r²SCAN run on trigonal Co3CuAl2 (#156), at 4.5 GPa finished: calculated VBM–CBM gap = 0.0 eV
GGA-PBEsol run on cubic LiNbOsSn (#216) finished: calculated VBM–CBM gap = 0.3 eV
HSE run on orthorhombic CsGaTe2 (#40), +2.25% shear strain between [100] and [001] finished: calculated VBM–CBM gap = 2.3 eV
GGA-PBEsol run on foordite (tin niobate), +1.5% biaxial strain in the (001) plane finished: calculated VBM–CBM gap = 1.8 eV; vs experiment: unstrained SnNb2O6 (C2/c): band gap 2.3 eV
HSE run on tetragonal LiNi2Al (#123) finished: calculated VBM–CBM gap = 0.0 eV
HSE run on Lu2S3 (Pnma) finished: calculated VBM–CBM gap = 1.5 eV; vs experiment: Lu2S3 (R-3c): band gap 3.2 eV
rSCAN run on tetragonal Al2B3N3P2 (#119) finished: calculated VBM–CBM gap = 0.0 eV
TM run on rhombohedral CO2 (carbon dioxide) (#167), at 4 GPa finished: calculated VBM–CBM gap = 6.9 eV
r²SCAN run on orthorhombic In3BAs4 (#44) finished: calculated VBM–CBM gap = 0.0 eV
HSE run on cubic K3VTe4 (#217) finished: calculated VBM–CBM gap = 1.4 eV
MVS run on tetragonal YIrFeB2 (#119) finished: calculated VBM–CBM gap = 0.0 eV
GGA-PBEsol run on orthorhombic ordered Sr0.5Ca0.5ZrO3 (#31) finished: calculated VBM–CBM gap = 3.9 eV
mTASK run on tetragonal ordered MgSn0.5Si0.5As2 (#82), +2% biaxial strain in the (100) plane finished: calculated VBM–CBM gap = 2.2 eV
r2SCAN+rVV10 run on hexagonal LaAu3Al2 (#191) finished: calculated VBM–CBM gap = 0.0 eV
HSE run on WGa8 (I4/mmm) finished: calculated VBM–CBM gap = 0.0 eV
r²SCAN run on tetragonal Ti3GeSi5 (#107) finished: calculated VBM–CBM gap = 0.0 eV
r²SCAN run on monoclinic MgMnO2 (#11), +2.25% shear strain between [100] and [010] finished: calculated VBM–CBM gap = 2.3 eV
DD-r2SCANH run on CsCN (Cc), at 0.5 GPa finished: calculated VBM–CBM gap = 9.2 eV
SCAN0 run on trigonal ordered Al0.5Ga0.5N (#156), -1.2% uniaxial strain along [11-20] finished: calculated VBM–CBM gap = 4.8 eV
r2SCAN+rVV10 run on monoclinic Sn2ZnO2Cl2 (#12) finished: calculated VBM–CBM gap = 2.5 eV
PBEsol+DMFT run on Fe3Ni (R-3m) finished: calculated VBM–CBM gap = 0.0 eV
r²SCAN run on BaAg2GeSSe3 (Cm), -1.5% uniaxial strain along [100] finished: calculated VBM–CBM gap = 0.5 eV
GGA-PBEsol run on YWAs3 (P21/m) finished: calculated VBM–CBM gap = 0.0 eV
optB86b-vdW run on cubic PtAg3 (#221) finished: calculated VBM–CBM gap = 0.0 eV